{"compound": "Mg2SnSiN4", "space_group": "I-4", "method": "GGA-PBEsol", "remark": "without LO-TO splitting", "highest-frequency Γ mode without LO–TO splitting [1/cm]": 767}
{"compound": "LaO3Sc", "space_group": "P63/mmc", "system": "(10-10) face, 9.7 Å thick", "method": "GGA-PBEsol", "electron affinity (EA) [eV]": 2.37}
{"compound": "ZrTi3Si3Ge", "space_group": "Pm", "system": "under +2.4% of biaxial strain in the (001) plane (on the ordered crystal's own axes)", "method": "r²SCAN", "near-Fermi-level density of states (DOS, window half-width ≈ 0.4 eV) [states/eV per atom]": 0.430}
{"compound": "Si3N4", "system": "(0001) film, about 7 Å thick, with Sb for the outermost N", "method": "PW91", "electron affinity (EA) [eV]": 3.79}
{"compound": "AgLi2Sn", "space_group": "Fm-3m", "system": "Cd dopant on a Sn site (Cd_{Sn}), 1 in every 8 substituted", "method": "MACE-MPA-0 (machine-learned potential)", "ΔE_sub [eV]": 0.31}
{"compound": "ZrTiN2", "space_group": "R-3m", "system": "(11-20) surface, 4.7 Å film", "method": "r²SCAN", "nearest-neighbor distance averaged over all atoms [angstrom]": 2.116, "film thickness measured between the outermost atomic centers [angstrom]": 3.029, "shortest interatomic distance d_min [angstrom]": 2.038}
{"compound": "ordered PtGe0.5Si0.5", "space_group": "P21/m", "system": "(010) face, 7.3 Å thick", "method": "GGA-PBEsol", "electron work function [eV]": 4.81}
{"compound": "MoP", "space_group": "P-6m2", "system": "(11-20) surface, 9.6 Å film", "method": "r²SCAN", "nearest-neighbor distance averaged over all atoms [angstrom]": 2.418, "film thickness measured between the outermost atomic centers [angstrom]": 8.335, "shortest interatomic distance d_min [angstrom]": 2.365}
{"compound": "CGeSi4", "space_group": "P3m1", "method": "GGA-PBEsol", "length of lattice vector a [angstrom]": 3.605, "lattice constant c [angstrom]": 9.034}
{"compound": "Au7Cu", "space_group": "Fm-3m", "system": "Ni dopant on an Au site (Ni_{Au}) (next to 12 Au), x_Ni = 14.3%", "method": "optB88-vdW", "near-Fermi-level density of states (DOS, window half-width ≈ 0.4 eV) [states/eV per atom]": 0.479}
{"compound": "Nb3O6Sr", "space_group": "R3m", "method": "GGA-PBE", "calculated E_gap [eV]": 0.00}
{"compound": "Cu2ZrWO6", "space_group": "R-3", "method": "GGA-PBEsol", "m_e* [m_e]": 0.53}
{"compound": "CSi", "space_group": "P-6m2", "system": "nanosheet, 4 ML", "method": "PBE0@PBE", "calculated E_gap [eV]": 3.21, "expt.": "bulk CSi (6H, P63mc): band gap 3.0 eV (300 K)"}
{"compound": "HfTe5", "space_group": "Cmcm", "system": "nanosheet, 2 ML", "method": "PBE+D3(BJ)", "remark": "doubtful: the k-mesh, or the interpolation on it, may be too coarse", "cleavage energy [J m-2]": 0.37}
{"compound": "ordered chalcopyrite P2SnZn", "system": "(110) face, 8.0 Å thick", "method": "HSE06@PBE", "electron affinity (EA) [eV]": 4.28, "expt.": "P2SnZn (chalcopyrite, I-42d): electron affinity 4.25 eV"}
{"compound": "CoNbPb", "space_group": "F-43m", "system": "(110) face, 10.6 Å thick", "method": "DFT-LDA", "remark": "doubtful: it includes the strain energy of another functional's geometry", "surface energy [J m-2]": 2.20}
{"compound": "Fe3W", "space_group": "Fm-3m", "method": "MACE-MPA-0 (machine-learned potential)", "formation energy from the elements [eV atom⁻¹]": 0.07}
{"compound": "Sn2Si3C2Ge3", "space_group": "R3m", "system": "(11-20) surface, 3.7 Å film", "method": "DFT-LDA", "VBM depth below vacuum [eV]": 4.61}
{"compound": "Na2O4S-III", "system": "neutral O vacancy (V_{O}) (3-fold site), 28-atom simulation cell", "method": "GGA-PBEsol", "mean outward NN displacement Δr around the defect [angstrom]": -0.199, "maximum host-atom displacement [angstrom]": 0.277}
{"compound": "Fe4Ni", "system": "film, in (100) orientation,, ≈12-Å-thick layer, film plane {211} in the underlying cubic frame, outermost Fe exchanged for Ru", "method": "PBE+rVV10L", "magnetization M [μB per atom]": 1.61}
{"compound": "CuMgSn", "space_group": "F-43m", "system": "(110) face, 4.4 Å thick", "method": "GGA-PBEsol", "nearest-neighbor distance averaged over all atoms [angstrom]": 2.600, "film thickness measured between the outermost atomic centers [angstrom]": 2.275, "shortest interatomic distance d_min [angstrom]": 2.595}
{"compound": "CaO5PbSTi2", "space_group": "Amm2", "method": "HSEsol", "remark": "doubtful: it includes the strain energy of another functional's geometry", "mixing energy relative to Pb2Ti2O5S and Ca2Ti2O5S in the Amm2 structure [meV atom⁻¹]": 16.74}
{"compound": "rock-salt SnSb", "space_group": "Fm-3m", "method": "PET-OMat-S (machine-learned potential)", "atomic volume [A^3/atom]": 29.5, "expt.": "volume 28.79 Å³/atom (diffraction)"}
{"compound": "CdO4SiZn", "space_group": "I212121", "system": "Al dopant on a Si site (Al_{Si}), 1 in every 4 substituted", "method": "PBE+D3", "highest spin moment of any atom [μ_B]": 0.181}
{"compound": "MoP2", "space_group": "C2/m", "system": "(100) face, 11.1 Å thick", "method": "GGA-PBE", "surface energy [J m-2]": 1.46}
{"compound": "cristobalite-type GeO2", "space_group": "P41212", "system": "(001) face, 7.3 Å thick", "method": "GGA-PBEsol", "remark": "doubtful: it includes the strain energy of another functional's geometry", "surface energy [J m-2]": 1.53}
{"compound": "Hf2N5Nb2Zr", "space_group": "Imm2", "method": "GGA-PBE", "formation energy from the elements [eV atom⁻¹]": -1.40}
{"compound": "cristobalite-like GeSe2", "space_group": "I-42d", "system": "(110) face, 8.1 Å thick", "method": "GGA-PBEsol", "electron affinity (EA) [eV]": 4.58}
{"compound": "Au4LuZr", "space_group": "C2/m", "method": "AM05", "remark": "doubtful: it includes the strain energy of another functional's geometry", "formation energy from the elements [eV atom⁻¹]": -0.75}
{"compound": "Ga3NP2", "space_group": "Cmc21", "method": "PET-OMat-S (machine-learned potential)", "formation energy from the elements [eV atom⁻¹]": -0.36}
{"compound": "hexagonal close-packed La", "system": "(0001) face, 15.2 Å thick", "method": "r2SCAN+D3(BJ)", "remark": "doubtful: it includes the strain energy of another functional's geometry", "surface energy [J m-2]": 0.94}
{"compound": "cubic Laves phase Rh2Sr", "system": "neutral Sr vacancy (V_{Sr}), 24-atom simulation cell", "method": "rVV10", "near-Fermi-level density of states (DOS, window half-width ≈ 0.4 eV) [states/eV per atom]": 1.306}